DFT results

## cassiterite (SnO2), uniaxial [100] strain of +0.75%
PW91 results
E(ε) − E(0): 0.220 meV atom⁻¹
uniaxial stress (+ tensile, − compressive): 0.834 GPa

## Zr3Hf3N8 in Imm2
DFT-r2SCAN results
remark: doubtful: it includes the strain energy of another functional's geometry
heat of formation: -1.81 eV/atom

## Mg6CdS7 in R-3m
DFT-PBE results
CBM effective mass: 0.43 m_0

## ordered GaP0.25As0.75 in P-43m, fixed In4PAs3 cell
DFT-r2SCAN results
⟨d_NN⟩: 2.601 angstrom
mean distance between the gallium site and the 4 closest atoms: 2.623 angstrom

## FeSi-type CoGe, P = 20 GPa
RPBE results
calculated energy band gap: 0.00 eV
experimental value: CoGe (P213) at ambient pressure: band gap 0 eV (metallic, no gap)

## TaMoCo2 in Cmmm, +1.2% shear strain between [001] and [100]
DFT-PBEsol results
wavenumber of the lowest-lying optical phonon at the Brillouin zone centre (negative if imaginary): 65.12 cm^-1

## SiGeO4 in P21/c
rigid-ion Morse (force field) results
volume per atom: 8.9 Å3/atom

## LaBi in Fm-3m
DFT-PBE results
Poisson's ratio (Voigt–Reuss–Hill average): 0.267
polycrystalline P-wave velocity: 3.251 km s⁻¹
transverse acoustic velocity v_T in polycrystalline form: 1.832 km s⁻¹
θ_D from the mean sound velocity: 182.4 K
experimental value: Debye temperature 179 K (NaCl type, calorimetric, extrapolated to 0 K)

## CoRuAl2 in P4/mmm, uniaxial [001] strain of +3%
DFT-PBE results
volume per atom: 12.8 Å3/atom

## ScTaO4 in I-4m2
WC results
remark: doubtful: it includes the strain energy of another functional's geometry
heat of formation: -3.23 eV/atom

## PtAgNiAl in Pmmm
EAM (force field) results
remark: doubtful: it relaxed to a cell whose proportions differ from the given one's by over 8%
wavenumber of the lowest-lying optical phonon at the Brillouin zone centre (negative if imaginary): 106.5 cm^-1

## ordered In0.25Ga0.75N in P3m1, uniaxial [0001] strain of -1.6%
MACE-MPA-0 (machine-learned potential) results
E(ε) − E(0): 2.935 meV atom⁻¹
uniaxial stress (+ tensile, − compressive): -4.604 GPa

## SrNbSbS6 in P312, uniaxial [0001] strain of -1.5%
DFT (LDA) results
a-axis lattice constant: 6.427 angstrom
length of lattice vector c: 6.001 angstrom
mass density: 3.826 g/cm3
⟨d_NN⟩: 2.485 angstrom
distance from sulfur to the closest atom in its first coordination shell: 2.418 angstrom
longest S bond length in the first coordination shell: 2.496 angstrom

## NaYCdN2 in P-4m2
PET-MAD-S 1.6 (machine-learned potential) results
volume per atom: 20.1 Å3/atom

## Li2Cr3TeO8 in R-3m, +2.25% (10-10) biaxial strain
mBJ results
total magnetic moment per atom: 0.57 μB per atom

## CdGa2O4 spinel, -0.5% (001) biaxial strain
MACE-MPA-0 (machine-learned potential) results
volume per atom: 11.8 Å3/atom

## MnFe4Co2 in Fmm2, +0.8% (001) biaxial strain
MEAM (force field) results
E(ε) − E(0): 1.523 meV atom⁻¹
mean biaxial stress (tension positive): 2.586 GPa

## ordered PbZr0.5Hf0.5O3 in Amm2
DFT-PBE results
remark: doubtful: it includes the strain energy of another functional's geometry
heat of formation: -2.50 eV/atom

## Sb2Te3 in Pnma, +1% (100) biaxial strain
PET-OMat-S+D3(BJ) (machine-learned potential) results
E(ε) − E(0): 1.146 meV atom⁻¹
mean biaxial stress (tension positive): 0.575 GPa

## Hg2ZnSe3 in I-4m2
DFT-PBEsol results
remark: doubtful
polycrystalline shear modulus in the Voigt-Reuss-Hill approximation: 16.96 GPa
Young's modulus E in the Hill approximation: 46.17 GPa
single-crystal elastic constant C11: 82.13 GPa
single-crystal elastic constant C12: 34.39 GPa
single-crystal elastic constant C13: 48.87 GPa
single-crystal elastic constant C33: 70.59 GPa

## InGaP2 in Pmn21, +2% uniaxial strain along [100]
MACE-MPA-0+D3(BJ) (machine-learned potential) results
E(ε) − E(0): 2.595 meV atom⁻¹
uniaxial stress (+ tensile, − compressive): 1.789 GPa

## MoNbCN in P4/mmm
DFT-PBE results
heat of formation: -0.43 eV/atom

## cubic perovskite CsCdF3 in Pm-3m, -2.4% (001) biaxial strain
DFT-PBE results
CBM effective mass: 0.41 m_0

## ordered Hf0.25Zr0.75O2 in C2/m
DFT-PBEsol results
heat of formation: -3.51 eV/atom

## MnNi4 in I4/mmm
DFT (LDA) results
electronic density of states near the Fermi level (within about 0.2 eV): 1.809 states/eV per atom
degree of spin polarisation around E_F: -29.73 %
highest spin moment of any atom: 2.485 Bohr magnetons
experimental value: Ni0.8Mn0.2 (alloy): ordered moment 0.98 μB (for Mn, 96 K, in 20 kOe field, neutron diffuse scattering)

## Fe4PtPdNi2 in Pmm2
PET-OMat-S (machine-learned potential) results
wavenumber of the lowest-lying optical phonon at the Brillouin zone centre (negative if imaginary): 98.98 cm^-1

## Al5P4Sb in Imm2
HSE06@PBE results
calculated energy band gap: 1.24 eV

## ordered Cs2Hg0.5Cd0.5Te in R-3m, +2% (0001) biaxial strain
DFT-PBE results
remark: doubtful: the k-points may have missed a band edge, or a crossing of bands
CBM effective mass: 0.35 m_0

## ZnSiAs2 in R3m
revPBE results
electronic density of states near the Fermi level (within about 0.2 eV): 0.147 states/eV per atom

## ordered Ta0.5Nb0.5C in R-3m
DFT (LDA) results
volume per atom: 10.8 Å3/atom

## ordered Mg0.4Zn0.6O in Imm2
DFT-PBEsol results
CBM effective mass: 0.24 m_0

## ordered SrCuSi0.5Ge0.5 in Pmm2, -1% (001) biaxial strain
PET-MAD-S 1.6 (machine-learned potential) results
volume per atom: 22.8 Å3/atom